Calculated properties

* orthorhombic AlLa12Ge8Si3 in Amm2: r2SCAN cell volume per atom 26.9 Å³/atom
* cubic NaH in Fm-3m: r²SCAN+rVV10 cell volume per atom 13.5 Å³/atom; vs experimental value: volume 14.53 Å³/atom (diffraction)
* rhombohedral SiC in R3m: r²SCAN+rVV10 cell volume per atom 10.3 Å³/atom; vs experimental value: SiC (P3m1): volume 10.35 Å³/atom (diffraction)
* orthorhombic V10BaO15 in Cmce: r²SCAN+U cell volume per atom 10.8 Å³/atom; vs experimental value: volume 10.47 Å³/atom (diffraction)
* 1T-NbS2 in P-3m1, no spin: r²SCAN+rVV10 cell volume per atom 19.4 Å³/atom
* hexagonal ZrHfN2 in P6_3/mmc: r2SCAN cell volume per atom 11.9 Å³/atom
* orthorhombic SnCoFe2 in Cmcm: r2SCAN cell volume per atom 14.1 Å³/atom
* orthorhombic RuNbSi2 in Pnma: LDA cell volume per atom 13.9 Å³/atom
* hexagonal InPt2Pa in P6_3/mmc: r2SCAN cell volume per atom 20.4 Å³/atom
* rhombohedral Al3GaO6 in R3: r2SCAN cell volume per atom 8.8 Å³/atom
* hexagonal Pu2Y in P6/mmm: r2SCAN cell volume per atom 29.3 Å³/atom
* rhombohedral Al6Au2Co5 in R-3m: r2SCAN cell volume per atom 12.8 Å³/atom
* Nb2Pt3S8 in Pbam: r²SCAN+rVV10 cell volume per atom 19.9 Å³/atom
* trigonal InHf2B3 in P-3m1: r2SCAN cell volume per atom 13.0 Å³/atom
* hexagonal ScCu3Ho2O6 in P6_3/mcm: r2SCAN cell volume per atom 14.2 Å³/atom
* hexagonal AgSr3AsTe2 in P6_3/mmc: r²SCAN+rVV10 cell volume per atom 31.3 Å³/atom